Simulation summary

Calculations on orthorhombic Ti$_{2}$N$_{2}$O (space group #36) ((010) plane strained biaxially by +1.5%) with SevenNet-l3i5 (machine-learned potential) yield a cell volume per atom of 16.9 Å^3/atom.
Calculations on rhombohedral CdGeN$_{2}$ (space group #160) with PBE+D3(BJ) yield a near-Fermi-level density of states (DOS, window half-width ≈ 0.2 eV) of 0.122 states/eV per atom.
With PBEsol, we obtain for GaAl2P3 (space group I-4m2) a static dielectric constant κ of 11.2.
With PBEsol, we obtain for a two-dimensional structure of Ga (remark: doubtful) a vacuum work function of 4.08 eV.
Calculations on rhombohedral GaAlP$_{2}$ (space group #160) (sheared by +3.6% between the [0001] and [1$\bar{1}$00] axes) with PBEsol (remark: without LO-TO splitting) yield a highest Γ-point phonon frequency of 456 1/cm.
With LDA, we obtain for monoclinic Sc$_{2}$TaNbO$_{8}$ (space group #3) (+2.4% [100] uniaxial strain, lateral dimensions fixed) an electron band mass of 1.91 m_0.
Calculations on TiTaRu2 (space group P4/mmm) (at 4 GPa) with r2SCAN yield a cell volume per atom of 14.8 Å^3/atom.
Calculations on trigonal Sn$_{2}$PbSi (space group #156) (in the Sn$_{2}$GeSi lattice) with PW91+SOC yield a near-Fermi-level density of states (DOS, window half-width ≈ 0.2 eV) of 0.227 states/eV per atom and a mean magnitude of the group velocity on the Fermi surface of 4.161 10⁵ m/s.
With LDA, we obtain for orthorhombic V$_{3}$C$_{2}$ (space group #62) a near-Fermi-level density of states (DOS, window half-width ≈ 0.4 eV) of 0.624 states/eV per atom.
Calculations on FeCr2O4 (space group Fd-3m) (+2% uniaxial strain along [110]) with PET-OMat-S (machine-learned potential) yield a cell volume per atom of 11.2 Å^3/atom. Experiment gives unstrained FeCr2O4 (Fd-3m) a volume of 10.50 Å³/atom (diffraction).
Calculations on tetragonal Al$_{2}$AsSb (space group #115) (under uniaxial strain of -3% in the [100] direction) with PBEsol yield a theoretical smallest direct gap of 0.459 eV.
Calculations on rock-salt TiC (space group #225) (3 GPa) with revTPSS yield a near-Fermi-level density of states (DOS, window half-width ≈ 0.2 eV) of 0.146 states/eV per atom.
With r²SCAN+rVV10, we obtain for a two-dimensional structure of WSeTe (remark: doubtful) a valence band maximum below the vacuum level of 5.50 eV.
With PBE+U, we obtain for GdRh4Al2Ge4 (space group I-42m) a magnetic moment of 0.00 μB per atom.
With TPSS, we obtain for orthorhombic PtIrGe$_{2}$ (space group #26) ((001) plane strained biaxially by +1.6%) a near-Fermi-level density of states (DOS, window half-width ≈ 0.2 eV) of 0.167 states/eV per atom, a strain energy of 6.691 meV atom⁻¹ and an average in-plane normal stress (+ tensile, − compressive) of 4.160 GPa.
Calculations on trigonal SnSi$_{5}$C$_{4}$Ge$_{2}$ (space group #156) with PBE yield a cell volume per atom of 14.7 Å^3/atom.